Simulation summary

With SevenNet-0 (machine-learned potential), we obtain for tetragonal ZnFe6Ge (space group P4/mmm, No. 123) (-0.8% (001) biaxial strain) a lowest q = 0 optical phonon frequency ν_opt (minus sign if imaginary) of 81.33 cm^-1.
With HSE06, we obtain for ScAl2N3 (space group I-4m2) (-2.25% uniaxial strain along [100], other dimensions held) a calculated minimum vertical band gap of 3.537 eV.
With HSE06, we obtain for cubic RuLaRa2O6 (space group Fm-3m, No. 225) (remark: not the ground state; without LO-TO splitting) a top zone-centre optical mode of 759 cm^-1.
Calculations on orthorhombic NiCoRuW (space group Pmmm, No. 47) (+2% (001) biaxial strain) with HSE06 yield a magnetic moment per atom of 0.46 μB/atom.
With MACE-MPA-0 (machine-learned potential), we obtain for trigonal Al2Mn2Ge (space group P-3m1, No. 164) a bulk modulus B_0 of 101 GPa.
With PBEsol, we obtain for rhombohedral InZr2S (space group R3m, No. 160) a mean density of states in a window of roughly ±0.2 eV centred on E_F of 0.521 states/eV per atom, a mean magnitude of the group velocity on the Fermi surface of 4.020 10⁵ m/s, an isotropic shear modulus μ (Hill approximation) of 54.64 GPa, a VRH Young's modulus of 140.8 GPa, an elastic stiffness coefficient c11 of 165.8 GPa and an elastic stiffness coefficient c12 of 65.45 GPa.
With r2SCAN+SOC, we obtain for orthorhombic SnCu2S3 (space group Imm2, No. 44) a mean atomic volume of 20.0 Å^3/atom. Measurements on SnCu2S3 (Cc) find a volume of 20.06 Å³/atom (293 K, diffraction).
With r²SCAN, we obtain for orthorhombic AlPt2Lu2 (space group Immm, No. 71) (with the lattice vectors of Lu2Ni2Al) a lowest q = 0 optical phonon frequency ν_opt (minus sign if imaginary) of 99.62 cm^-1.
Calculations on cubic Ni4CdSc (space group F-43m, No. 216) (+2% uniaxial deformation along [001]) with HSE06 yield a mean atomic volume of 13.3 Å^3/atom.
With r²SCAN, we obtain for rhombohedral Mg3N2 (space group R-3c, No. 167) a unit-cell edge length a of 5.386 Å, a length of lattice vector c of 14.28 Å, a density of 2.804 g/cm3 and a mean nearest-neighbour (NN) spacing of 2.089 Å. Experiment gives Mg3N2 (Ia-3) a density of 2.72 g/cm³ (X-ray density).
With PBEsol, we obtain for RbNbTe3 (space group Cmc21) a mean atomic volume of 32.8 Å^3/atom.
Calculations on Rb2ZrF4Cl2 (space group C2/m) with SevenNet-0 (machine-learned potential) yield a formation energy per atom of -2.92 eV per atom.
Calculations on PdSiS4 (space group C2/m) with rVV10 yield a formation energy per atom of -0.50 eV per atom.
Calculations on tetragonal AgAu (space group P4/nmm, No. 129) with r2SCAN+D4 yield a mean density of states in a window of roughly ±0.2 eV centred on E_F of 0.282 states/eV per atom and a mean magnitude of the group velocity on the Fermi surface of 11.86 10⁵ m/s.
With MACE-MPA-0 (machine-learned potential), we obtain for tetragonal Sn2Cu5Au (space group I4/mmm, No. 139) a formation energy per atom of 0.03 eV per atom.
With PET-MAD-S 1.6 (machine-learned potential), we obtain for tetragonal K3CsS2 (space group P-4m2, No. 115) a lowest q = 0 optical phonon frequency ν_opt (minus sign if imaginary) of 56.53 cm^-1, a mean phonon thermal conductivity κ_ph at a temperature of 300 K of 0.928 W m⁻¹ K⁻¹, a κ_L (⊥ c, 300 K) of 1.005 W m⁻¹ K⁻¹, a lattice contribution to the c-axis thermal conductivity at 300 K of 0.775 W m⁻¹ K⁻¹ and an isotropic average of the lattice thermal conductivity tensor at 300 K in the absence of isotopic disorder of 0.929 W m⁻¹ K⁻¹.
Calculations on orthorhombic BiLi2K (space group Pmmn, No. 59) with SevenNet-0 (machine-learned potential) yield a Debye temperature derived from elastic moduli of 155.5 K.
Calculations on hexagonal ScYCSe (space group P6_3mc, No. 186) with PBEsol (remark: doubtful) yield a phonon resistivity ρ_ph perpendicular to c at T = 300 K of 81.63 μΩ·cm, a phonon-limited resistivity along the c axis at 300 K of 169.9 μΩ·cm, a total EPC strength λ of 0.195 and an average distance an electron travels between collisions at 300 K of 10.05 nm.
With TM, we obtain for monoclinic AuAg2Pd3O6 (space group P2/m, No. 10) a mean atomic volume of 13.7 Å^3/atom.
With PET-MAD-S 1.6 (machine-learned potential), we obtain for tetragonal Al2GeTe (space group I-42d, No. 122) an elastic stiffness coefficient c44 of 42.36 GPa, a Poisson's ratio ν_H in the Hill approximation of 0.264, a longitudinal wave velocity of the polycrystalline aggregate of 4.991 km/s, a transverse sound velocity v_t of the polycrystalline aggregate of 2.827 km/s and a Debye temperature derived from elastic moduli of 313.9 K.
Calculations on monoclinic GaAlIn2TeSe3 (space group Cm, No. 8) with HSE06 yield a mean bond length at the Se site for 2-fold coordination of 2.418 Å and a mean bond length at the Te site for 2-fold coordination of 2.620 Å.
With LDA, we obtain for tetragonal LaAg3Ca2 (space group P4/mmm, No. 123) a formation energy per atom of -0.31 eV per atom.
With PET-OMAD-S (machine-learned potential), we obtain for Mg2PtSi2 (space group P4/mbm) a formation energy per atom of -0.53 eV per atom.
Calculations on trigonal Ir2CaO6 (space group P-31m, No. 162) with HSE12s yield a magnetic moment per atom of 0.44 μB/atom.